Computed values

In the lab, unstrained Zn3P2 (P42/nmc) shows a volume of 18.59 Å³/atom (diffraction). MACE-MPA-0+D3(BJ) (machine-learned potential) predicts that alpha-zinc phosphide (-2% [110] uniaxial strain) has a volume per atom of 18.0 Å^3/atom. DFT (LDA) gives 4H-silicon a softest optical mode frequency at q = 0 (negative if unstable) of 84.86 cm^-1. PBE+D3 gives CuC5N3H4S (P21) (at 6 GPa) a calculated min. direct gap of 1.134 eV. DFT-r2SCAN gives O7 Rb6 V2 (P2₁/c, monoclinic) a largest single-site spin moment (m_max) of 0.870 μ_B. revPBE gives ZrSi3C2Ge2 (P3m1) a calculated electronic band gap of 0.00 eV. DFT-PBE predicts that Ge3 Si13 (Cm, monoclinic) (+2% [100] uniaxial strain) has a calculated min. direct gap of 0.542 eV. PBE0 predicts that Ge1 Sc4 Te7 (P3̄m1, trigonal) has a calculated min. direct gap of 2.422 eV. EAM (force field) predicts that CuAl₂ (copper dialuminide) (P3̄m1, trigonal) (remark: doubtful: it relaxed to a cell whose proportions differ from the given one's by over 8%) has a softest optical mode frequency at q = 0 (negative if unstable) of 104.1 cm^-1.